Simulation summary

Experiment gives ZrPtSi (Pnma) a volume of 16.17 Å³/atom (295 K, diffraction). DFT (PBE) predicts that ZrPtSi (Pnma) has a mean atomic volume of 16.6 Å³ per atom.
DFT (PBEsol) predicts that a two-dimensional structure of PtSe<sub>2</sub> has a mean 2D Young's modulus of 68.49 N/m.
DFT (LDA) gives monoclinic Ge5SSeTe3 (Cm) (uniaxial strain ∥ [010]: +2%) a mean atomic volume of 23.9 Å³ per atom.
DFT (PBEsol) gives MgZn3S4 (P3m1) (-0.75% biaxial strain in the (0001) plane) a frequency of the lowest Γ-point optical mode (negative values denote imaginary frequencies) of 49.94 1/cm.
optB88-vdW predicts that ZrTi<sub>6</sub>N<sub>7</sub> (C2/m) (-0.8% equibiaxial strain in (001)) has a theoretical band gap of 0.00 eV.
SevenNet-0 (machine-learned potential) gives TiNbC<sub>2</sub> (P4/mmm) a bulk modulus of 280 GPa.
r2SCAN+rVV10 predicts that B2 NiAl (at 3 GPa) has an electronic density of states near the Fermi level (within about 0.2 eV) of 0.395 states/eV per atom and an average Fermi velocity of 7.240 10⁵ m/s.
DFT (PBEsol) gives Ti<sub>3</sub>B<sub>2</sub>Si (P6<sub>3</sub>/mmc) an E<sub>f</sub> of -0.50 eV/atom.
DFT (PBE) predicts that PdNi<sub>3</sub>Ge<sub>4</sub> (Pm) (-0.8% strain applied along the [100] axis) has a mean atomic volume of 14.4 Å³ per atom.
DFT (PBE) gives rock-salt LiH (-1.2% equibiaxial strain in (111)) an energy difference ΔE with respect to the unstrained lattice of 0.775 meV/atom and an average in-plane stress (tensile positive) of -1.307 GPa.
PBE+D3(BJ) gives LuScO<sub>2</sub>Br<sub>2</sub> (P4mm) a frequency of the lowest Γ-point optical mode (negative values denote imaginary frequencies) of 36.11 1/cm, a mean clamped-ion dielectric constant of 4.561, a directionally averaged long-wavelength refractive index of 2.136 and a double refraction (n<sub>e</sub> − n<sub>o</sub>) of -0.222.
PET-OMAD-S (machine-learned potential) predicts that Ga<sub>4</sub>PAs<sub>3</sub> (R3m) (-1.5% strain applied along the [0001] axis) has an energy difference ΔE with respect to the unstrained lattice of 1.863 meV/atom and a stress along the uniaxial loading direction (positive for tension) of -1.829 GPa.